Q: What does SCAN give for MnPt2 in Immm (remark: not the ground state)?
A: The net moment is 1.37 μB/atom.

Task: estimate the r2SCAN meta-GGA result for L12-ordered CoNi$_{3}$.
Answer: net moment 1.03 μB/atom
Experiment gives Co0.25Ni0.75 (alloy, Fm-3m) a saturation moment per atom of 0.89 μB.

Task: estimate the r2SCAN meta-GGA result for B2 CoFe ((111)-plane biaxial strain: -1%).
Answer: net moment 2.40 μB/atom
In experiments on unstrained Fe0.5Co0.5 (Pm-3m), the saturation moment per atom is 2.42 μB (magnetization).

Q: What does r²SCAN+rVV10 give for F$_{6}$FrIr in R$\bar{3}$?
A: The net moment is 0.25 μB/atom.

Task: estimate the r²SCAN+D3(BJ) result for S$_{5}$Se$_{5}$V$_{4}$Zr in P3m1.
Answer: net moment 0.28 μB/atom

Q: What does PBEsol+SOC give for FePb$_{2}$ in I4/mcm?
A: The net moment is 0.79 μB/atom.

Q: What does DFT (PBEsol) give for Ag$_{2}$PdTi$_{3}$ in P4/mmm?
A: The net moment is 0.06 μB/atom.

Q: What does DFT (PBEsol) give for As$_{2}$Ni$_{2}$O$_{7}$ in C2/m (15 GPa)?
A: The net moment is 0.36 μB/atom.

Task: estimate the r2SCAN meta-GGA result for MnSiZn in I4/mmm (remark: doubtful).
Answer: net moment 0.25 μB/atom

Q: What does PBEsol+SOC give for MoS$_{5}$Se$_{3}$V$_{3}$ in P3m1?
A: The net moment is 0.20 μB/atom.

Task: estimate the HSE06 hybrid DFT result for BaFeO$_{5}$Sr$_{2}$ in Immm.
Answer: net moment 0.44 μB/atom

Task: estimate the DFT (PBEsol) result for Cu3Au-type Ni$_{3}$Pt ((001)-plane biaxial strain: +1.5%).
Answer: net moment 0.61 μB/atom
Experiment gives unstrained Ni3Pt (Cu3Au type (L1_2), ordered, Pm-3m) a saturation moment per atom of 0.38 μB (annealed, ordered; extrapolated to 0 K).

Q: What does r2SCAN meta-GGA give for CoMn$_{4}$Pd in P4/mmm (remark: doubtful: it relaxed to a cell whose proportions differ from the given one's by over 8%)?
A: The net moment is 3.03 μB/atom.

Task: estimate the DFT-LDA result for Co$_{2}$NbZn in Fm$\bar{3}$m (+2.4% biaxial strain in (001), no Poisson relaxation).
Answer: net moment 0.08 μB/atom

Q: What does DFT-LDA give for Br$_{6}$VZr in P$\bar{3}$1m (1.5 GPa)?
A: The net moment is 0.00 μB/atom.

Task: estimate the DFT (PBEsol) result for Hf$_{2}$PtV in Fm$\bar{3}$m.
Answer: net moment 0.25 μB/atom

Q: What does HISS give for Heusler MnRu$_{2}$Sb?
A: The net moment is 1.09 μB/atom.

Q: What does DFT-LDA give for B2 NiMn in Pm-3m (+4.5% uniaxial strain along [111], other dimensions held)?
A: The net moment is 2.18 μB/atom.

Q: What does HSE12 give for Al$_{2}$NiS$_{4}$ in C2/m?
A: The net moment is 0.00 μB/atom.

Task: estimate the HSE06 hybrid DFT result for BaO$_{2}$V in R$\bar{3}$m (remark: not the ground state).
Answer: net moment 0.75 μB/atom

Q: What does DFT (PBEsol) give for TiAgAu in I4mm?
A: The net moment is 0.12 μB/atom.

Q: What does PBEsol+SOC give for TaMoCo4 in F-43m (on the lattice of HfMoCo4)?
A: The net moment is 0.24 μB/atom.

Q: What does optB86b-vdW give for AlFe$_{4}$GaPt$_{4}$ in P2/m?
A: The net moment is 1.10 μB/atom.

Task: estimate the r2SCAN meta-GGA result for Heusler TiCo2Al in Fm-3m (-1% uniaxial strain along [110]).
Answer: net moment 0.25 μB/atom
As measured, unstrained TiCo2Al (Fm-3m) has a saturation moment per atom of 0.185 μB.

Q: What does HSEsol give for TiVPd8 in P4/m?
A: The net moment is 0.30 μB/atom.

Q: What does DD-PBE0 give for Cu2MnZrTe4 in Fmm2?
A: The net moment is 0.00 μB/atom.

Q: What does optB88-vdW give for Ag$_{2}$CdS$_{2}$Te$_{2}$V in Fmm2?
A: The net moment is 0.13 μB/atom.

Task: estimate the r2SCAN meta-GGA result for EuZn3In in I4mm.
Answer: net moment 1.42 μB/atom

Q: What does rMS-RPBEl give for alpha-Co in P6$_{3}$/mmc (+1.5% shear, axes [1$\bar{1}$00] and [0001])?
A: The net moment is 1.67 μB/atom.
Experimentally, unstrained Co (P63/mmc) has a saturation moment per atom of 1.7 μB (bulk).

Q: What does DFT (PBEsol) give for GeNi$_{10}$Sn in C2/m?
A: The net moment is 0.13 μB/atom.

Q: What does revTPSS give for Ir$_{10}$MnRe in C2/m?
A: The net moment is 0.19 μB/atom.

Task: estimate the r²SCAN+SOC result for EuRhSi in P4/nmm.
Answer: net moment 2.42 μB/atom